Calculations on rhombohedral BiFeO₃ (ε_[0001] = -1.5%, uniaxial) with TM yield a volume of 12 Å³ per atom. As measured, unstrained BiFeO3 (R3c) has a volume of 12.36 Å³/atom (296 K, diffraction).
With vdW-DF-cx+U, we obtain for LiFeTi₂O₆ in R3 (remark: not the ground state) a hole mass (harmonic mean over directions) of 1.754 m_e and a largest spin moment on one atom of 4.278 μB.
With SevenNet-0 (machine-learned potential), we obtain for Ga₂AlN₃ in I-4m2 (biaxially strained by -2.25% in the (110) plane) a volume of 11 Å³ per atom.
Calculations on InTe in Fm-3m (biaxially strained by -1.2% in the (111) plane) with TM yield a volume of 29 Å³ per atom. Experimentally, unstrained InTe (Fm-3m) has a volume of 29.22 Å³/atom (diffraction).
With LAK, we obtain for TaW2Mo in F-43m a density of states within about 0.2 eV of the Fermi level of 0.394 states/eV per atom and a mean Fermi velocity of 7.665 10⁵ m/s.
With LDA, we obtain for K₂SiH₆ in P-3m1 a static dielectric constant of 7.
With revTPSS, we obtain for MgZnSSe in P4/mmm a volume of 18 Å³ per atom.
Calculations on scheelite-type LuVO₄ in I4₁/a with r2SCAN+D3(BJ) (remark: doubtful: it includes the strain energy of another functional's geometry) yield a formation energy of -3.3 eV per atom.
Calculations on Ru₆AlSi in P4/mmm with PET-OMat-S (machine-learned potential) yield a formation energy of 0.0 eV per atom.
Calculations on In₂AlP₂As in Cm with r²SCAN yield a formation energy of -0.5 eV per atom.
With HSE06, we obtain for Zn2CdO3 in Immm (remark: doubtful) a calculated band gap of 0.4 eV.
With PBEsol, we obtain for pseudobrookite-type Al₂TiO₅ (uniaxially strained by +2% along [001], zero transverse strain) an energy relative to the unstrained cell of 3.631 meV/atom and a uniaxial stress, positive in tension of 5.518 GPa.
Calculations on MgSnN₂ in I-42d with HLE16 yield a mean electron effective mass of 0.24 electron masses.
Calculations on CsK₄CuO₂S in P4/mmm with HSE06 yield a calculated smallest direct gap of 2.686 eV.
With PBEsol, we obtain for MgZn₅S₄Se₂ in P3m1 (biaxially strained by +2% in the (0001) plane) a static dielectric constant of 9.
Calculations on AgGaSe₂O₈ in C2/m ((001)-plane biaxial strain: -3%, cell clamped out of plane) with r²SCAN yield an energy relative to the unstrained cell of 14.80 meV/atom and a mean in-plane stress, positive in tension of -6.312 GPa.
With PET-MAD-S 1.6+D3(BJ) (machine-learned potential), we obtain for PbTe in P4₂/mnm (fixed HgTe cell) a lowest optical phonon at the zone centre (negative if imaginary) of -60.99 cm⁻¹.
Calculations on Pt2Pd in I4/mmm with optB88-vdW yield a density of states within about 0.2 eV of the Fermi level of 2.001 states/eV per atom and a mean Fermi velocity of 3.194 10⁵ m/s.
Calculations on SrHgF₄ in P4/mmm with PBEsol (remark: doubtful: the cell is unstable against strain in DFT) yield an elastic constant C11 of 124.5 GPa, an elastic constant C12 of 73.94 GPa, an elastic constant C13 of 60.67 GPa, an elastic constant C33 of 138.4 GPa and an elastic constant C44 of -5.09 GPa.
With PBEsol, we obtain for KAlSe₂ in C2 a volume of 34 Å³ per atom.
Calculations on FeGa2Te4 in P-42m (-3.6% uniaxial strain along [001]) with PBEsol+SOC (remark: not the ground state) yield a density of states within about 0.2 eV of the Fermi level of 0.451 states/eV per atom, a largest spin moment on one atom of 3.108 μB and a largest orbital moment on one atom, in size of 0.140 μB.
With MS-B86bl, we obtain for Sc₂MoN₄ in Fddd a volume of 13 Å³ per atom.
Calculations on Mg₃ZnS₂Te₂ in Pmm2 with PBEsol (remark: doubtful) yield a hole mass (harmonic mean over directions) of 0.719 m_e.
With rVV10, we obtain for MnTe₂ in P-3m1 (fixed VTe₂ cell) a mean distance to the nearest neighbour of 2.694 Å and a mean distance from the Mn site to its 6 nearest neighbours of 2.694 Å.
With TM, we obtain for LaAuGa6 in P4/mmm (at 20 GPa) (remark: doubtful: the cell isn't fully relaxed) a volume of 16 Å³ per atom.
Calculations on BeMgCd₂Te₃Se in Cm with r2SCAN-L yield a hole mass (harmonic mean over directions) of 0.375 m_e and an energy of mixing from BeMgCd2Te4 and BeMgCd2Se4 in the P-42m structure of 12.96 meV/atom.
Calculations on Pb₄SSe₂Te in P4/mmm (biaxially strained by -0.5% in the (001) plane) with LDA yield a lowest optical phonon at the zone centre (negative if imaginary) of -36.44 cm⁻¹.
Calculations on KInC₂O₆ in R-3 (biaxially strained by -0.8% in the (0001) plane) with TM yield an energy relative to the unstrained cell of 0.603 meV/atom and a mean in-plane stress, positive in tension of -0.775 GPa.
Calculations on Mg₂Zn₃STe₄ in R3m with HISS yield a mean electron effective mass of 0.24 electron masses.
Calculations on AuAgCl₆ in R-3 ((0001)-plane biaxial strain: -1.5%, cell clamped out of plane) with HSE06 yield a lowest optical phonon at the zone centre (negative if imaginary) of 58.14 cm⁻¹.
With r2SCAN-L, we obtain for TaPd₂ in Cmcm (remark: doubtful) a volume of 16 Å³ per atom. Experimentally, TaPd2 (Immm) has a volume of 15.36 Å³/atom (diffraction).
With PET-OMat-S (machine-learned potential), we obtain for MgTl₂SiS₄ in I-42m a formation energy of -0.8 eV per atom.